Calculated properties

Crystal; Symmetry; Case; Theory; Remark; V/N [Å3/atom]; experiment
Mn3Pt; P-4m2; -2.25% biaxial strain in the (001) plane; GGA-PBEsol; -; 12.3; unstrained Mn3Pt (Pm-3m): volume = 14.08 Å³/atom (diffraction)
Mg4SSeTe2; P4/mmm, tetragonal; -; GGA-PBE; -; 23.2; -
Cs2TiCl6 (cesium titanium chloride); Fm-3m, cubic; -; GGA-PBE; -; 33.0; volume = 29.64 Å³/atom (diffraction)
TiW3; C2/m; -1% uniaxial strain along [010]; PET-OMat-S (machine-learned potential); -; 16.1; -
BaSrTi2O6 (barium strontium titanium oxide); Amm2, orthorhombic; biaxially strained by -1.2% in the (001) plane; rigid-ion Morse (force field); doubtful; 12.2; -
Hf2TiCN2; I4mm; -1% biaxial strain in the (001) plane; GGA-PBEsol; -; 10.9; -
ZrTi2N3 (zirconium titanium nitride); I4/mmm, tetragonal; -; MACE-MPA-0 (machine-learned potential); -; 10.7; -
LiBS2; R3m, rhombohedral; at 2 GPa; SevenNet-l3i5 (machine-learned potential); -; 14.4; -
CdAlGaTe4 (cadmium aluminum gallium telluride); I-4, tetragonal; -; r²SCAN; -; 33.0; -
Ba3PbNb2O9 (barium lead niobium oxide); P6_3/mmc, hexagonal; -; GGA-PBEsol; -; 16.5; -
Cu-In-Au-Sn compound Cu4InAu3Sn4; P4mm, tetragonal; -; PET-OMAD-S (machine-learned potential); -; 18.4; -
Hf2WMoN4 (hafnium tungsten molybdenum nitride); C2/m, monoclinic; at 3 GPa; GGA-PBE; -; 10.8; -